Calculated properties

DFT (PBE) run on PdTaNbS6, sheet finished: unit cell dimension a = 3.282 Å, cell length b = 18.28 Å, separation of the outermost nuclei along the surface normal = 3.653 Å
DFT (PBE) run on BeZnO2 (P3m1), Cu substituting for Be, 1 in 9 finished: unit cell dimension a = 3.017 Å, lattice parameter c = 5.003 Å, avg. dopant–NN distance (4 neighbors) = 2.023 Å, per-atom volume change ΔV/V0 = 2.865 %
DFT (PBE) run on t-platinum dibismuthide finished: unit cell dimension a = 6.672 Å, lattice parameter c = 6.327 Å, mass density = 12.52 g cm⁻³, mean NN distance = 2.817 Å, separation of the closest pair of atoms = 2.772 Å [experiment: a = 6.571, c = 6.159 Å (trigonal layered, single crystal); PtBi2 (pyrite, Pa-3): density = 13.526 g/cm³ (298 K)]
DFT-LDA run on fluorite calcium fluoride finished: unit cell dimension a = 5.332 Å [experiment: a = 5.451 Å]
r2SCAN meta-GGA run on Zr3Ni3Sb4 (I-43d, cubic), tin replacing antimony, 6.25% Sn finished: unit cell dimension a = 9.097 Å, avg. dopant–NN distance (3 neighbors) = 2.548 Å, per-atom volume change ΔV/V0 = 0.115 %
DFT (PBEsol) run on Sc3In2AlN6 (C2/m, monoclinic) finished: unit cell dimension a = 10.54 Å, cell length b = 3.174 Å, lattice parameter c = 8.890 Å, mass density = 5.871 g cm⁻³, mean NN distance = 2.180 Å, lattice angle β of the conventional cell = 115.2 deg
DFT (PBEsol) run on YSc4N5 (R-3m, rhombohedral), carbon replacing nitrogen (site 1 of 3), 1 in 15 finished: unit cell dimension a = 3.222 Å, lattice parameter c = 39.62 Å, avg. dopant–NN distance (6 neighbors) = 2.341 Å, per-atom volume change ΔV/V0 = 0.821 %
DFT (PBEsol) run on CuPt-ordered InGaP2 (R3m, rhombohedral), cadmium replacing indium, 1 in 7 finished: unit cell dimension a = 3.978 Å, lattice parameter c = 19.79 Å, avg. dopant–NN distance (4 neighbors) = 2.495 Å, per-atom volume change ΔV/V0 = -0.444 %